DFT results

- Pt1 S3 Se1 Sn1 in P3m1, #156, under biaxial strain of -2.4% in the (0001) plane: GW (G₀W₀@PBE) theoretical Eg 1.12 eV
- Pb4 S3 Se1 in R-3m, #166: LDA theoretical Eg 0.00 eV
- Al1 B1 P2 in R3m, #160: PBE+D2 theoretical Eg 0.45 eV
- ZnIn2Se4 in Aem2: HSE06@PBE theoretical Eg 1.75 eV [lab value: ZnIn2Se4 (defect chalcopyrite, I-4): band gap 1.82 eV (298 K)]
- Al1 Bi2 Fe1 O6 in R3, #146, +3% uniaxial deformation along [0001], cell otherwise fixed: mBJ (remark: not the ground state) theoretical Eg 2.25 eV
- LiF2H in R-3m, -1% biaxial strain in the (0001) plane: GW (G₀W₀@PBE) theoretical Eg 12.36 eV
- As1 Rb1 Se2 Sr3 in P4/mmm, #123, under biaxial strain of -1% in the (001) plane: r2SCAN+rVV10 theoretical Eg 0.00 eV
- Li2 O6 Ta1 V1 in C2/m, #12, in the Li2TaNbO6 lattice: r2SCAN0 theoretical Eg 4.05 eV
- Al1 Bi1 Ga1 Sb1 in P3m1, #156, under biaxial strain of -0.75% in the (0001) plane: WC theoretical Eg 0.00 eV
- RuNiGe2 in P4/mmm: AM05 theoretical Eg 0.00 eV
- HfZrTi2O8 in C222: PBE0 theoretical Eg 4.45 eV
- N2 W1 in P-6m2, #187, +2% [1-100] uniaxial strain: HSE06 theoretical Eg 1.60 eV
- Ba2 Hf1 O6 Zr1 in P4/mmm, #123, under biaxial strain of -1.6% in the (110) plane: HSE06@PBE theoretical Eg 5.12 eV
- ZrN in P63/mmc, -1.5% biaxial strain in the (0001) plane: WC theoretical Eg 0.00 eV [lab value: unstrained ZrN (Fm-3m): band gap 0 eV (a metal, no gap)]
- LiGaGe-type LiZnSb, under 6 GPa pressure: PBE theoretical Eg 0.40 eV
- Al2 Ge1 O7 Si1 in Cm, #8: HSE06 theoretical Eg 5.36 eV
- Hf1 N3 Zr2 in Immm, #71, in the Zr2TiN3 lattice: TPSS theoretical Eg 0.00 eV
- double perovskite Sr2CuTeO6: PBE theoretical Eg 1.16 eV
- S1 Se1 Zr1 in P3m1, #156: LAK theoretical Eg 0.86 eV [lab value: S1 Se1 Zr1 (alloy, P-3m1): band gap 1.32 eV (optical absorption)]
- O4 Si1 Sn1 in C2, #5: r²SCAN theoretical Eg 3.71 eV
- Ba2 O6 Ta1 Ti1 in P4/mmm, #123: HSE06 theoretical Eg 0.00 eV
- cubic spinel Ge3N4: PBE0 theoretical Eg 3.91 eV
- In1 N5 Sc3 Y1 in I4mm, #107: LDA (remark: doubtful: the gap is so narrow that the bands may be crossed or inverted) theoretical Eg 0.08 eV
- C2 Hf1 Zr1 in Fd-3m, #227: LAK theoretical Eg 0.00 eV
- AlB2N3 in Fmm2: GW (G₀W₀@PBE) theoretical Eg 4.33 eV
- Al1 B1 N2 in P3m1, #156, under 4 GPa pressure: PBE theoretical Eg 4.16 eV
- Ge1 Si1 in Cm, #8, +2.4% [010] uniaxial strain: rVV10 theoretical Eg 0.32 eV [lab value: Si0.5Ge0.5 (alloy, amorphous): optical gap 1.43 eV (film, hydrogenated a-Si,Ge:H, about 50 at.% Ge, magnetron sputtered, Tauc plot)]
- clausthalite (PbSe), relaxed from Pnma: r2SCAN+rVV10 theoretical Eg 0.62 eV [lab value: band gap 0.26 eV (295 K, optical absorption edge)]
- Pt2TlZn in P4/mmm, on the lattice of Pt2CdZn: vdW-DF theoretical Eg 0.00 eV
- alpha-cristobalite AlPO4: PBE0@PBE theoretical Eg 8.14 eV [lab value: AlPO4 (phase not stated): optical gap 8.1 eV]
- Al1 Ga2 P3 in Cm, #8: HSE06@PBE theoretical Eg 2.26 eV
- Ge2 O6 Sn1 in C2/c, #15, biaxially strained by +1% in the (001) plane, cell otherwise fixed: PBEsol theoretical Eg 2.17 eV